First-principles data

- SrAgZnGa (R3m, #160): r²SCAN+rVV10 calculated band gap 0.00 eV
- Sr₂N₂Cl (C2/c, #15), under biaxial strain of -3% in the (001) plane: HISS volume per atom 18.9 A^3/atom
- MoPt₂Ag (P4/mmm, #123): EAM (force field) lowest zone-center optical phonon frequency (negative if imaginary) 63.21 cm^-1
- MoSi (P2₁3, #198), constrained to the VSi lattice: r2SCAN mean density of states in a window of roughly ±0.2 eV centred on EF 0.572 states/eV per atom
- Cd2Mg3S2Te3 (R3m): r2SCAN ΔEf -0.96 eV atom⁻¹
- Mg2GeO4 (I-42m): AM05 elastic stiffness constant C33 69.66 GPa, elastic stiffness constant C44 39.39 GPa, νH 0.335, longitudinal sound velocity vl (polycrystalline) 5.773 km s⁻¹, transverse elastic wave velocity in the polycrystal 2.876 km s⁻¹, ΘD (elastic) 401.3 K; vs experimental value: Mg2GeO4 (olivine structure, Pnma): longitudinal speed of sound 7.4 km/s (polycrystal, bulk density 3.97 g/cm3), transverse speed of sound 4.4 km/s (polycrystal, bulk density 4.028 g/cm3)
- Sn₃Pb₃Si₂ (P3m1, #156): SCAN calculated band gap 0.00 eV
- ordered AlP₀.₆As₀.₄ (Imm2, #44): HSE06 calculated minimum direct band gap 2.174 eV, hole effective mass (harmonic mean over directions) 0.353 m_0
- In4GaAs5 (I-4): HSE06 calculated band gap 0.53 eV; vs experimental value: In0.8Ga0.2As (alloy, zinc blende, F-43m): band gap 0.51 eV (film, 300 K, photoluminescence)
- CdGaAsO (R3m, #160): PBEsol (remark: without LO-TO splitting) top zone-centre optical mode 516 cm^-1
- VRh (P2/m, #10), under biaxial strain of +1% in the (001) plane: PET-OMat-S (machine-learned potential) E_strained − E_unstrained 3.202 meV/atom, avg. in-plane stress (+ = tension) 3.669 GPa
- NiAs-type ScTe, uniaxial strain ∥ [1-100]: +2%, transverse dimensions constant: HSE06 mean density of states in a window of roughly ±0.2 eV centred on EF 0.523 states/eV per atom, E_strained − E_unstrained 3.015 meV/atom, σ (uniaxial, tension positive) 1.923 GPa
- CdBeZn₂O₄ (I-42m, #121): GW (G0W0 from r²SCAN) calculated minimum direct band gap 2.821 eV
- PdPtAgGa (I4/mmm, #139), under biaxial strain of -2% in the (001) plane: r2SCAN lattice strain perpendicular to the (001) planes 2.855 %
- Ti₂Ta₂C₃ (C2/m, #12), constrained to the Cr₂Ta₂C₃ lattice: r2SCAN (remark: without LO-TO splitting) top zone-centre optical mode 921 cm^-1
- Cs5H4F (R-3m): SevenNet-l3i5 (machine-learned potential) volume per atom 33.0 A^3/atom
- MgVAsO₂F₈ (Cm, #8): HSE06+D3(BJ) ΔEf -2.52 eV atom⁻¹
- BeZn₄S₄Se (Imm2, #44): PET-OMat-S (machine-learned potential) (remark: without LO-TO splitting) top zone-centre optical mode 535 cm^-1
- Sc₂AlGaN₄ (C2/m, #12), under biaxial strain of +1.2% in the (001) plane: PBEsol (remark: without LO-TO splitting) top zone-centre optical mode 652 cm^-1
- MgAg2SiTe4 (I-42m), -3% biaxial strain in the (100) plane: SG4 (remark: without LO-TO splitting) top zone-centre optical mode 353 cm^-1
- AgZnHgI₅ (P1, #1): PBEsol hole effective mass (harmonic mean over directions) 0.677 m_0, VRH shear modulus G 4.39 GPa, Young's modulus (Voigt–Reuss–Hill average) 10.53 GPa, highest Γ-point phonon frequency of the simulation cell 204.7 cm^-1, ΔH_mix relative to AgHg₂I₅ (P1) and AgZn₂I₅ (P1) -0.070 meV/atom, νH 0.199
- Hf₂ZrSe₄Te₂ (P3m1, #156), external pressure of 1 GPa: r²SCAN+rVV10 lowest zone-center optical phonon frequency (negative if imaginary) 20.74 cm^-1
- Cu₂Sn (Fd-3m, #227): r2SCAN ΔEf 0.11 eV atom⁻¹
- ZrRuAl2 (Cmcm): r2SCAN mean density of states in a window of roughly ±0.2 eV centred on EF 0.800 states/eV per atom